{"compound": "Fe11Si", "space_group": "Cmmm", "method": "DFT-PBEsol", "cell volume per atom [Å3/atom]": 10.9}
{"compound": "H4FeO2Br2", "space_group": "C2/m", "system": "↑↑↓↓ spin order", "method": "DFT (LDA)", "magnetic moment [μB per atom]": 0.00}
{"compound": "Sn3Si4C2Ge5", "space_group": "R3m", "method": "PET-OMAD-S (machine-learned potential)", "remark": "without LO-TO splitting", "highest optical phonon frequency at Γ [cm-1]": 725}
{"compound": "HfSnPt2S8", "space_group": "C2/m", "system": "33% unlike-species pairs, C2/m ordering", "method": "PET-OMAD-S+D3(BJ) (machine-learned potential)", "ΔEf [eV/atom]": -0.79}
{"compound": "C16H4I4N4", "space_group": "P-1", "system": "at 1.5 GPa", "method": "rVV10", "calculated band gap [eV]": 1.06}
{"compound": "PbS3", "space_group": "P2_1/m", "system": "1.5 GPa", "method": "r2SCAN+rVV10", "calculated band gap [eV]": 0.19}
{"compound": "IrSn2", "space_group": "Fm-3m", "system": "+0.75% (110) biaxial strain", "method": "DFT-PBEsol", "cell volume per atom [Å3/atom]": 21.3, "experiment": "unstrained IrSn2 (Fm-3m): volume 21.22 Å³/atom (diffraction)"}
{"compound": "SbAsSe", "space_group": "P4/nmm", "method": "DFT-HSE06", "mean density of states in a window of roughly ±0.2 eV centred on EF [states/eV per atom]": 0.289}